DFT-r2SCAN run on monoclinic intermetallic Mn2Pd2Au (C2/m) finished: largest sphere-integrated spin magnetisation = 4.13 μ_B
DFT-r2SCAN run on tetragonal hafnium titanium gold nitride HfTi2AuN (P4/mmm) finished: largest sphere-integrated spin magnetisation = 0.38 μ_B, energy difference E_non-AM − EAM between the most stable non-altermagnetic and altermagnetic orders = -36 meV per magnetic atom
DFT-r2SCAN run on tetragonal CrGeON (P4/mmm) finished: largest sphere-integrated spin magnetisation = 3.09 μ_B
DFT-r2SCAN run on Fe3Rh3Ir2 (Pmmm) finished: largest sphere-integrated spin magnetisation = 3.32 μ_B
r2SCAN+U run on monoclinic KCu2Mg2V3O12 (C2/c) finished: largest sphere-integrated spin magnetisation = 0.74 μ_B
DFT-r2SCAN run on triclinic Cm2B4O9 (P-1) finished: largest sphere-integrated spin magnetisation = 6.45 μ_B
DFT-r2SCAN run on cubic intermetallic NpIn3 (Pm-3m) finished: largest sphere-integrated spin magnetisation = 3.84 μ_B; vs observed: ordered moment 1.5 μB (for Np, 4 K, Mössbauer spectroscopy)
r2SCAN+U run on CsCrAs2O7 (P21/c) finished: largest sphere-integrated spin magnetisation = 2.43 μ_B, energy difference E_non-AM − EAM between the most stable non-altermagnetic and altermagnetic orders = -0.4 meV per magnetic atom
DFT-r2SCAN run on tetragonal strontium gold fluoride SrAuF4 (I4/mcm) finished: largest sphere-integrated spin magnetisation = 0.59 μ_B, energy difference E_non-AM − EAM between the most stable non-altermagnetic and altermagnetic orders = -4.2 meV per magnetic atom
DFT-r2SCAN run on tetragonal intermetallic V3IrPt2 (P4/mmm) finished: largest sphere-integrated spin magnetisation = 1.01 μ_B
DFT-r2SCAN run on triclinic palladium aluminum fluoride PdAlF6 (P-1) finished: largest sphere-integrated spin magnetisation = 0.65 μ_B
DFT-r2SCAN run on tetragonal barium manganese germanide BaMnGe (P4/nmm) finished: largest sphere-integrated spin magnetisation = 4.08 μ_B; vs observed: ordered moment 3.7 μB (for Mn, by neutron diffraction)
DFT-r2SCAN run on tetragonal intermetallic WCrPt14 (P4/mmm) finished: largest sphere-integrated spin magnetisation = 3.01 μ_B
r2SCAN+U run on monoclinic lithium bismuth manganese oxide Li4BiMnO6 (C2) finished: largest sphere-integrated spin magnetisation = 3.33 μ_B
DFT-r2SCAN run on tetragonal intermetallic Ta2MnPt9 (P4/mmm) finished: largest sphere-integrated spin magnetisation = 4.29 μ_B
DFT-r2SCAN run on orthorhombic intermetallic HfCrCo (Imma) finished: largest sphere-integrated spin magnetisation = 2.24 μ_B, average spin splitting within 1 eV below the valence band maximum = 0.150 eV, splitting between spin-up and spin-down bands averaged over the bottom 1 eV of empty states = 0.17 eV, max. current spin polarization P_max = 15 %, energy difference E_non-AM − EAM between the most stable non-altermagnetic and altermagnetic orders = 52 meV per magnetic atom
DFT-r2SCAN run on monoclinic AgHfTeO6 (C2/c) finished: largest sphere-integrated spin magnetisation = 0.47 μ_B, energy difference E_non-AM − EAM between the most stable non-altermagnetic and altermagnetic orders = -0.8 meV per magnetic atom
r2SCAN+U run on rhombohedral lithium manganese tin chloride Li2MnSnCl6 (R3) finished: largest sphere-integrated spin magnetisation = 4.51 μ_B
r2SCAN+U run on trigonal barium iron rhodium oxide Ba3Fe2RhO9 (P-3m1) finished: largest sphere-integrated spin magnetisation = 3.82 μ_B
r2SCAN+U run on triclinic radium copper vanadium fluoride Ra2CuV2F12 (P1) finished: largest sphere-integrated spin magnetisation = 1.50 μ_B
r2SCAN+rVV10 run on monoclinic cesium sodium neptunium selenide Cs3NaNp2Se6 (C2/m) finished: largest sphere-integrated spin magnetisation = 3.06 μ_B
DFT-r2SCAN run on rhombohedral palladium hafnium fluoride PdHfF6 (R-3) finished: largest sphere-integrated spin magnetisation = 1.47 μ_B
r2SCAN+U run on GdVO3 (Pc) finished: largest sphere-integrated spin magnetisation = 6.86 μ_B
r2SCAN+U run on monoclinic cobalt titanium oxide CoTi2O5 (C2/c) finished: largest sphere-integrated spin magnetisation = 2.61 μ_B, energy difference E_non-AM − EAM between the most stable non-altermagnetic and altermagnetic orders = -0.4 meV per magnetic atom